{"formula": "Mo5NbW4", "sg": "P4/mmm", "xc": "PET-MAD-S 1.6 (machine-learned potential)", "volume [Å³ per atom]": 16.1}
{"formula": "Ba2CaAs2", "sg": "Ibam", "xc": "PET-OMAD-S (machine-learned potential)", "shear modulus (Hill average) [GPa]": 13.50, "Young's modulus (Hill average) [GPa]": 35.68, "Poisson's ratio (Hill average)": 0.322, "longitudinal speed of sound in a polycrystal [km/s]": 3.398, "transverse speed of sound in a polycrystal [km/s]": 1.743, "elastic Debye temperature [K]": 178.2}
{"formula": "Re3Se2Te4", "sg": "P-6m2", "case": "on the lattice of W3Se2Te4", "xc": "rSCAN", "density of states within about 0.2 eV of the Fermi level [states/eV per atom]": 0.966}
{"formula": "Hf2SSe7Zr2", "sg": "P3m1", "case": "biaxially strained by +3% in the (0001) plane, cell otherwise fixed", "xc": "rev-vdW-DF2", "energy relative to the unstrained cell [meV/atom]": 18.06, "mean in-plane stress, positive in tension [GPa]": 3.747}
{"formula": "GaY4Zn3", "sg": "R-3m", "case": "at 3 GPa", "xc": "PBEsol", "density of states within about 0.2 eV of the Fermi level [states/eV per atom]": 0.961}
{"formula": "In4LiY5", "sg": "P4/mmm", "xc": "PET-OMat-S (machine-learned potential)", "remark": "without LO-TO splitting", "highest zone-center phonon [cm⁻¹]": 326}
{"formula": "F2Mn", "sg": "P4/nbm", "xc": "HSE06", "remark": "doubtful: differences from other cells or methods may come from unequal k-meshes, smearings or other settings", "largest spin moment on one atom [μB]": 4.568, "measured": "F2Mn (rutile, P42/mnm): ordered moment = 5 μB (for Mn)"}
{"formula": "Co4Ru5", "sg": "I4/mmm", "case": "+1% uniaxial strain along [110]", "xc": "PET-MAD-S 1.6 (machine-learned potential)", "energy relative to the unstrained cell [meV/atom]": 1.074, "uniaxial stress, positive in tension [GPa]": 2.916}
{"formula": "InMg5Ni", "sg": "P4/mmm", "case": "(001) in-plane biaxial strain of -1.5%", "xc": "LDA", "density of states within about 0.2 eV of the Fermi level [states/eV per atom]": 0.402}
{"formula": "hexagonal diamond Sn", "sg": "P63/mmc", "xc": "LDA", "volume [Å³ per atom]": 33.6, "measured": "Sn (I41/amd): volume = 27.06 Å³/atom (298 K, diffraction)"}
{"formula": "BiSc3Te2", "sg": "Immm", "xc": "r2SCAN", "lattice constant a [Å]": 4.197, "lattice constant b [Å]": 5.937, "lattice constant c [Å]": 12.58, "density [g/cm³]": 6.345, "mean distance to the nearest neighbour [Å]": 2.966}
{"formula": "As3GeHf2", "sg": "P-4m2", "xc": "r2SCAN", "formation energy [eV per atom]": -0.79}
{"formula": "Fe4InTi3", "sg": "P4/mmm", "xc": "r2SCAN", "volume [Å³ per atom]": 13.2}
{"formula": "WZ InP", "xc": "PET-OMat-S+D3(BJ) (machine-learned potential)", "remark": "without LO-TO splitting", "highest zone-center phonon [cm⁻¹]": 327, "measured": "InP (zinc blende (B3), F-43m): highest zone-centre phonon = 306.9 cm⁻¹ (confocal micro-Raman)"}
{"formula": "CdPbSeTe", "sg": "P4/nmm", "xc": "MACE-MPA-0 (machine-learned potential)", "volume [Å³ per atom]": 30.6}
{"formula": "CoGaRuTa", "sg": "F-43m", "case": "(111) in-plane biaxial strain of +2%", "xc": "LDA", "density of states within about 0.2 eV of the Fermi level [states/eV per atom]": 0.698, "mean Fermi velocity [10⁵ m/s]": 2.499, "spin polarisation near the Fermi level [%]": 25.21, "largest spin moment on one atom [μB]": 0.608, "magnetocrystalline anisotropy (positive for an easy axis) [meV/atom]": 0.009, "magnetocrystalline anisotropy per volume (positive for an easy axis) [MJ/m³]": 0.108}
{"formula": "Cu3Pd4Pt", "sg": "Pmmm", "xc": "HSE06", "density of states within about 0.2 eV of the Fermi level [states/eV per atom]": 0.535}
{"formula": "HgS2TeZn2", "sg": "Imm2", "xc": "HSEsol", "theoretical smallest direct gap [eV]": 0.987}
{"formula": "NiRu7", "sg": "P-6m2", "case": "(10-10) in-plane biaxial strain of -1.5%", "xc": "r2SCAN", "volume [Å³ per atom]": 13.0}
{"formula": "CrCs2H6Li", "sg": "P-3m1", "case": "lattice fixed to that of Rb2LiCrH6", "xc": "WC", "largest spin moment on one atom [μB]": 2.661, "magnetocrystalline anisotropy (positive for an easy axis) [meV/atom]": -0.004, "magnetocrystalline anisotropy per volume (positive for an easy axis) [MJ/m³]": -0.044, "orbital moment of the most magnetic element [μB]": -0.034}
{"formula": "MoN6W5", "sg": "P3m1", "xc": "PBEsol", "bulk modulus [GPa]": 314}
{"formula": "M-Nb2O5", "case": "-2% uniaxial strain parallel to [110]", "xc": "PBEsol", "remark": "without LO-TO splitting", "highest zone-center phonon [cm⁻¹]": 1019, "measured": "unstrained Nb2O5 (H, P2/m): highest zone-centre phonon = 995 cm⁻¹ (298 K)"}
{"formula": "CdS6Zn5", "sg": "R3", "case": "ε = +4.5% along [11-20], all other strain components zero", "xc": "SOGGA", "electron effective mass [electron masses]": 0.15}
{"formula": "Cl3InK", "sg": "R-3", "xc": "N12", "volume [Å³ per atom]": 31.6}